Simulation summary

formula & symmetry & case & functional & result & experimental value \\
\hline
tetragonal Mg$_{2}$TiO$_{4}$ & - & -3% isotropic strain within the (001) plane & LDA & lattice parameter a 5.742 angstrom; c 8.590 angstrom; crystallographic density D$_{x}$ 3.763 g/cm^3; mean nearest-neighbour distance 1.916 angstrom; shortest O–neighbor distance in the first coordination shell 1.865 angstrom; longest O–neighbour distance in the first coordination sphere 2.079 angstrom & unstrained Mg2TiO4 (P4322): a = 5.975, c = 8.414 Å (powder diffraction); unstrained Mg2TiO4 (tetragonal, P4122): density 3.52 g/cm³ \\
trigonal LiBSe$_{2}$ & P3m1 & -1.5% isotropic strain within the (0001) plane & LDA & lattice parameter a 3.453 angstrom; c 6.500 angstrom; crystallographic density D$_{x}$ 4.348 g/cm^3; mean nearest-neighbour distance 2.069 angstrom; shortest Se–neighbor distance in the first coordination shell 1.890 angstrom; longest Se–neighbour distance in the first coordination sphere 2.187 angstrom & - \\
orthorhombic MgBi$_{2}$O$_{5}$ & Cmcm & pressurized to 3 GPa & PBEsol & lattice parameter a 4.235 angstrom; lattice parameter b 10.61 angstrom; c 10.73 angstrom; crystallographic density D$_{x}$ 7.195 g/cm^3; mean nearest-neighbour distance 2.110 angstrom; shortest O–neighbor distance in the first coordination shell 2.013 angstrom & - \\
tetragonal HfTiNbN$_{3}$ & I4mm & - & PBEsol & lattice parameter a 3.094 angstrom; c 13.15 angstrom; crystallographic density D$_{x}$ 9.532 g/cm^3; mean nearest-neighbour distance 2.124 angstrom & - \\
KLiH2S2 & P-4m2 & at 8 GPa & PBEsol & lattice parameter a 5.051 angstrom; c 3.377 angstrom; crystallographic density D$_{x}$ 2.162 g/cm^3; mean nearest-neighbour distance 1.787 angstrom; shortest K–neighbor distance in the first coordination shell 2.648 angstrom; longest K–neighbour distance in the first coordination sphere 2.806 angstrom & - \\
orthorhombic In$_{2}$Te$_{3}$ & Imm2 & +3% uniaxial strain parallel to [001] & PBE & lattice parameter a 4.442 angstrom; lattice parameter b 13.32 angstrom; c 6.578 angstrom; crystallographic density D$_{x}$ 5.225 g/cm^3; mean nearest-neighbour distance 2.809 angstrom; shortest Te–neighbor distance in the first coordination shell 2.767 angstrom & unstrained In2Te3 (sphalerite, F-43m): density 5.8 g/cm³ (high-temperature form) \\
tetragonal MgO & P4$_{2}$/mnm & -1% uniaxial strain parallel to [001] & PBEsol & lattice parameter a 5.529 angstrom; c 3.242 angstrom; crystallographic density D$_{x}$ 2.701 g/cm^3; mean nearest-neighbour distance 1.951 angstrom; shortest Mg–neighbor distance in the first coordination shell 1.951 angstrom; longest Mg–neighbour distance in the first coordination sphere 1.997 angstrom & unstrained MgO (periclase, cubic, Fm-3m): density 3.6 g/cm³ \\
monoclinic Co$_{2}$Ag$_{2}$Al$_{3}$ & Cm & - & PBE & lattice parameter a 11.47 angstrom; lattice parameter b 2.849 angstrom; c 6.810 angstrom; crystallographic density D$_{x}$ 6.681 g/cm^3; mean nearest-neighbour distance 2.486 angstrom; cell angle beta (conventional cell) 112.2 deg & - \\
Sn3GeO4 & Cm & - & rev-vdW-DF2 & lattice parameter a 5.024 angstrom; lattice parameter b 4.623 angstrom; c 11.83 angstrom; crystallographic density D$_{x}$ 5.957 g/cm^3; mean nearest-neighbour distance 2.081 angstrom; cell angle beta (conventional cell) 91.31 deg & - \\
chalcopyrite AgAlSe$_{2}$ & - & -1.5% isotropic strain within the (110) plane & PBE & lattice parameter a 6.027 angstrom; c 10.96 angstrom; crystallographic density D$_{x}$ 4.888 g/cm^3; mean nearest-neighbour distance 2.471 angstrom; shortest Al–neighbor distance in the first coordination shell 2.410 angstrom; longest Al–neighbour distance in the first coordination sphere 2.419 angstrom & unstrained AgAlSe2 (I-42d): a = 5.968 Å; unstrained AgAlSe2 (chalcopyrite, I-42d): density 5.07 g/cm³ (X-ray) \\
rhombohedral NiBrI & R3m & +2% isotropic strain within the (0001) plane & rev-vdW-DF2 & lattice parameter a 3.873 angstrom; c 18.11 angstrom; crystallographic density D$_{x}$ 5.622 g/cm^3; mean nearest-neighbour distance 2.642 angstrom; shortest Ni–neighbor distance in the first coordination shell 2.617 angstrom; longest Ni–neighbour distance in the first coordination sphere 2.690 angstrom & - \\
orthorhombic NbRuCuAl & Pmmm & - & r²SCAN & lattice parameter a 3.097 angstrom; lattice parameter b 4.249 angstrom; c 4.402 angstrom; crystallographic density D$_{x}$ 8.155 g/cm^3; mean nearest-neighbour distance 2.629 angstrom; shortest Al–neighbor distance in the first coordination shell 2.629 angstrom & - \\